First-principles data

| Compound | Space group | System | Theory | Remark | Result | lab value |
|---|---|---|---|---|---|---|
| fergusonite lutetium niobate | - | -1% uniaxial deformation along [010] | HSE06 | - | lattice parameter along the a axis 6.999 Å; b-axis lattice constant 10.75 Å; c 5.051 Å; calculated density 7.776 g/cm^3; mean nearest-neighbor separation 1.938 Å; min. O–1NN distance 1.842 Å | LuNbO4 (C2/c): a = 6.981, b = 10.827, c = 5.041 Å (single crystal, single-crystal X-ray diffraction, on the paper's own axes) |
| La5As4Bi | I4/mmm | - | r2SCAN | - | lattice parameter along the a axis 4.456 Å; c 31.41 Å; calculated density 6.407 g/cm^3; mean nearest-neighbor separation 3.082 Å | - |
| TeSe2 | P21 | - | r2SCAN+D3(BJ) | - | lattice parameter along the a axis 5.235 Å; b-axis lattice constant 4.147 Å; c 8.820 Å; calculated density 5.071 g/cm^3; mean nearest-neighbor separation 2.467 Å; interaxial angle β in the conventional cell 102.4 deg | - |
| TiPt3Al5 | Imm2 | +2% uniaxial deformation along [100] | r2SCAN | - | lattice parameter along the a axis 4.302 Å; b-axis lattice constant 12.42 Å; c 5.917 Å; calculated density 8.069 g/cm^3; mean nearest-neighbor separation 2.558 Å; min. Ti–1NN distance 2.559 Å | - |
| Rb2PbBr4 | C2/m | - | HSE06 | - | lattice parameter along the a axis 14.88 Å; b-axis lattice constant 4.504 Å; c 9.398 Å; calculated density 4.203 g/cm^3; mean nearest-neighbor separation 3.172 Å; interaxial angle β in the conventional cell 118.9 deg | - |
| VNiGe | P-6m2 | - | r2SCAN | - | lattice parameter along the a axis 4.008 Å; c 2.728 Å; calculated density 7.976 g/cm^3; mean nearest-neighbor separation 2.438 Å; min. V–1NN distance 2.686 Å; longest V bond length in the first coordination shell 2.728 Å | - |
| hexagonal close-packed nickel | - | - | r2SCAN | - | lattice parameter along the a axis 2.446 Å; c 4.074 Å; calculated density 9.236 g/cm^3; mean nearest-neighbor separation 2.446 Å; min. Ni–1NN distance 2.446 Å; longest Ni bond length in the first coordination shell 2.479 Å | a = 2.495, c = 4.048 Å (hcp, 298 K); Ni (fc cubic, Fm-3m): density = 8.91 g/cm³ (293 K) |
| Pd8Cu3 | C2/m | - | r2SCAN | - | lattice parameter along the a axis 8.668 Å; b-axis lattice constant 3.798 Å; c 9.770 Å; calculated density 11.12 g/cm^3; mean nearest-neighbor separation 2.687 Å; interaxial angle β in the conventional cell 104.7 deg | - |
| TiAu6Zn | P4/mmm | - | PBEsol | - | lattice parameter along the a axis 5.899 Å; c 3.811 Å; calculated density 16.21 g/cm^3; mean nearest-neighbor separation 2.818 Å | - |
| Sr2CaBi2 | Cmc21 | (001) plane strained biaxially by +2% | PBEsol | - | lattice parameter along the a axis 5.225 Å; b-axis lattice constant 19.36 Å; c 7.279 Å; calculated density 5.713 g/cm^3; mean nearest-neighbor separation 3.265 Å; min. Bi–1NN distance 3.065 Å | - |
| C4H12Br6O4Ta2 | P-1 | at 0.5 GPa | r2SCAN+D3(BJ) | - | lattice parameter along the a axis 6.363 Å; b-axis lattice constant 7.149 Å; c 9.187 Å; calculated density 4.061 g/cm^3; mean nearest-neighbor separation 1.493 Å; min. O–1NN distance 1.405 Å | C4H12Br6O4Ta2 (P-1): a = 6.51, b = 7.174, c = 9.206 Å (100 K, X-ray diffraction, on the paper's own axes) |
| Sc8AsPS4 | Amm2 | - | r2SCAN | - | lattice parameter along the a axis 12.19 Å; b-axis lattice constant 3.670 Å; c 11.94 Å; calculated density 3.691 g/cm^3; mean nearest-neighbor separation 2.531 Å | - |
| C6H15Cl3CuN2O | Pna21 | at 1 GPa | rVV10 | - | lattice parameter along the a axis 15.79 Å; b-axis lattice constant 7.394 Å; c 8.837 Å; calculated density 1.939 g/cm^3; mean nearest-neighbor separation 1.240 Å; min. O–1NN distance 0.997 Å | C6H15Cl3CuN2O (Pna21): a = 15.847, b = 7.682, c = 8.976 Å (93 K, diffraction, on the paper's own axes) |
| ZrSc2Pt3Zn3 | Amm2 | - | r2SCAN | - | lattice parameter along the a axis 3.549 Å; b-axis lattice constant 12.34 Å; c 7.101 Å; calculated density 10.28 g/cm^3; mean nearest-neighbor separation 2.668 Å | - |
| Rb2NaLaF6 | I4/m | - | PBEsol | - | lattice parameter along the a axis 6.336 Å; c 9.227 Å; calculated density 4.006 g/cm^3; mean nearest-neighbor separation 2.414 Å | - |
| CO2 | P42/mnm | - | r2SCAN+D3(BJ) | - | lattice parameter along the a axis 4.198 Å; c 4.608 Å; calculated density 1.800 g/cm^3; mean nearest-neighbor separation 1.167 Å | CO2 (solid, Pa-3): density = 1582 kg/m³ (183 K) |
| Ga4TaNb3O16 | C2 | -1.2% uniaxial strain along [001] | HSE06 | - | lattice parameter along the a axis 9.167 Å; b-axis lattice constant 11.18 Å; c 6.646 Å; calculated density 6.544 g/cm^3; mean nearest-neighbor separation 1.911 Å; min. Nb–1NN distance 1.879 Å | - |
| RbNiO6I | P312 | under 6 GPa | HSE06 | doubtful: two programs disagree under PBEsol | lattice parameter along the a axis 4.873 Å | - |
| YAgSn | P63mc | +1.2% biaxial strain in the (0001) plane | r2SCAN | - | lattice parameter along the a axis 4.762 Å; c 7.390 Å; calculated density 7.218 g/cm^3; mean nearest-neighbor separation 2.915 Å; min. Y–1NN distance 3.069 Å; longest Y bond length in the first coordination shell 3.695 Å | unstrained YAgSn (P63mc): a = 4.683, c = 7.372 Å (polycrystal, X-ray diffraction) |
| GaAl2P3 | Cc | +2% uniaxial deformation along [100] | HSE06 | - | lattice parameter along the a axis 6.831 Å; b-axis lattice constant 11.53 Å; c 6.707 Å; calculated density 2.904 g/cm^3; mean nearest-neighbor separation 2.368 Å; min. Al–1NN distance 2.367 Å | - |
| lithium cyanamide | I4/mmm | (001) plane strained biaxially by -1% | PBEsol | - | lattice parameter along the a axis 3.621 Å; c 8.748 Å; calculated density 1.560 g/cm^3; mean nearest-neighbor separation 1.559 Å; min. N–1NN distance 1.234 Å; longest N bond length in the first coordination shell 1.234 Å | unstrained Li2CN2 (tetragonal, I4/mmm): a = 3.69, c = 8.67 Å, density = 1.51 g/cm³ |
| WTi2Al3 | Amm2 | +1.2% uniaxial deformation along [001] | r2SCAN | - | lattice parameter along the a axis 4.027 Å; b-axis lattice constant 3.721 Å; c 12.56 Å; calculated density 6.360 g/cm^3; mean nearest-neighbor separation 2.742 Å; min. W–1NN distance 2.742 Å | - |
| scrutinyite-type tin dioxide | - | - | r2SCAN | - | lattice parameter along the a axis 4.739 Å; b-axis lattice constant 5.753 Å; c 5.248 Å; calculated density 6.996 g/cm^3; mean nearest-neighbor separation 2.038 Å | a = 4.714, b = 5.727, c = 5.214 Å (powder, X-ray diffraction, on the paper's own axes); SnO2 (P42/mnm): density = 7 g/cm³ (288 to 298 K) |
| W4Ru2CoCu | Amm2 | +2% uniaxial strain along [001] | r2SCAN | - | lattice parameter along the a axis 2.732 Å; b-axis lattice constant 5.363 Å; c 15.54 Å; calculated density 15.46 g/cm^3; mean nearest-neighbor separation 2.668 Å; min. Ru–1NN distance 2.681 Å | - |